Computed values

Q: What does HSE06@PBE give for monoclinic Al₃B₄N₇ (space group No. 8) (under an applied pressure of 6 GPa)?
A: The computed Eg^dir is 4.276 eV.

Q: What does r2SCAN give for hexagonal CoTe (space group No. 194)?
A: The density of states at the Fermi energy is 0.699 states/eV per atom and the ⟨vF⟩ is 3.493 10⁵ m/s.

Q: What does PBE+D3 give for AgBiF4 (space group R-3m)?
A: The GH is 24.38 GPa, the Young's modulus E in the Hill approximation is 65.21 GPa, the C11 is 118.8 GPa, the C12 is 60.65 GPa and the C13 is 45.00 GPa.

Task: estimate the PBE result for rhombohedral LuNiFeO₄ (space group No. 160) (biaxially strained by -2% in the (0001) plane).
Answer: density of states N(E) averaged over approximately EF ± 0.2 eV 0.568 states/eV per atom, spin polarisation of the electronic states near the Fermi level -81.36 %, maximum site-projected spin moment 2.611 μ_B, energy difference ΔE with respect to the unstrained lattice 6.569 meV atom⁻¹ and mean biaxial stress (tension positive) -4.665 GPa

Q: What does PBEsol give for rutile WO₂ (biaxially strained by -2.4% in the (001) plane)?
A: The volume per atom is 10.7 A^3/atom.
Experimentally, unstrained WO2 (P21/c) has a volume of 11.09 Å³/atom (diffraction).

Task: estimate the PBE result for BaSnO3 (space group R32).
Answer: computed Eg^dir 1.415 eV
Measurements on BaSnO3 (cubic perovskite, Pm-3m) find a smallest direct gap of 3.57 eV (single crystal, 300 K, STEM-EELS).

Q: What does PBEsol+D3(BJ) give for 3C-SiC (space group No. 216)?
A: The formation energy per atom is -0.29 eV/atom.
In the lab, it shows a formation enthalpy of -62.7 kJ/mol, or -0.325 eV/atom (3C, 298 K).

Task: estimate the HSE06+D3(BJ) result for a sheet of BiAsN2F2.
Answer: E_vac − E_CBM 3.19 eV